O2 V1 (space group #74) was studied in MS2, where its largest spin moment on one atom equals 1.105 μB. Within DFT (r2SCAN), Ag4Cr3MnO8 (space group C2/m) is found to have a largest spin moment on one atom of 3.810 μB. Mn3SbO4F3 (space group R3) was studied in PBE+U, where its largest spin moment on one atom equals 4.620 μB. Na4MnFe3O8 (space group P2/m) was studied in DFT (r2SCAN), where its largest spin moment on one atom equals 4.100 μB. Eu1 Ge4 Ni2 (space group #70) was studied in PBE+U, where its largest spin moment on one atom equals 6.730 μB. Al1 As3 Mn2 (space group #187) (P = 3 GPa) was studied in DFT (PBEsol), where its largest spin moment on one atom equals 2.683 μB. Within PBE+U, Eu1 Gd2 O9 Ta2 (space group #139) is found to have a largest spin moment on one atom of 6.840 μB. Within DFT (PBEsol), TiBiAl2O6 (space group R3) is found to have a largest spin moment on one atom of 0.804 μB. BaZn2V2O8 (space group P-3m1) was studied in PBE+U, where its largest spin moment on one atom equals 0.000 μB. hexagonal GdCl$_3$ ([0001] axis strained uniaxially by -1%) was studied in DFT (r2SCAN), where its largest spin moment on one atom equals 6.766 μB. Within PBE+U, F2 Ni1 (space group #136) (same cell size and shape as VF$_2$) is found to have a largest spin moment on one atom of 1.845 μB. When unstrained F2 Ni1 (rutile, P42/mnm) is measured, the ordered moment is 1.99 μB (powder, for Ni, neutron diffraction). calcite-type VBO3 (space group R-3c) (spins ferromagnetic) was studied in rSCAN, where its largest spin moment on one atom equals 1.862 μB. Mn2 Ni6 Zr3 (space group #59) was studied in DFT (PBE), where its largest spin moment on one atom equals 2.550 μB. Within HSEsol, NiAs-type CrTe (space group P63/mmc) (-3% biaxial strain in the (0001) plane) is found to have a largest spin moment on one atom of 3.906 μB. As measured, unstrained CrTe (NiAs type, P63/mmc) has an ordered moment of 2.45 μB (for Cr). V3Al9Sn (space group P63/mmc) was studied in DFT (PBE), where its largest spin moment on one atom equals 0.000 μB. Cu2 Fe1 Sb2 W1 (space group #99) ([110] axis strained uniaxially by +4.5%) was studied in TPSS, where its largest spin moment on one atom equals 2.040 μB. K2In2Cr2O7 (space group P-3m1) was studied in PBE+U, where its largest spin moment on one atom equals 2.900 μB. KNaFeF4 (space group I4mm) (at 6 GPa) was studied in PBE0, where its largest spin moment on one atom equals 3.381 μB. Within hybrid DFT (HSE06), La1 Li1 O6 Ru2 (space group #123) (P = 20 GPa) (remark: doubtful) is found to have a largest spin moment on one atom of 1.378 μB. F5 Li5 Ni2 O2 (space group #139) was studied in DFT (r2SCAN), where its largest spin moment on one atom equals 1.610 μB. Co1 F2 (space group #136) was studied in DFT (PBEsol), where its largest spin moment on one atom equals 2.559 μB. When it is measured, the ordered moment is 2.57 μB (for Co, at a low temperature). Within DFT (r2SCAN), Al4 Ni1 O7 (space group #63) is found to have a largest spin moment on one atom of 1.720 μB. Cr2 Ge3 Lu3 (space group #63) was studied in DFT (PBE), where its largest spin moment on one atom equals 2.760 μB. Cl2 Gd1 P2 Ta1 (space group #166) was studied in HSEsol, where its largest spin moment on one atom equals 7.017 μB.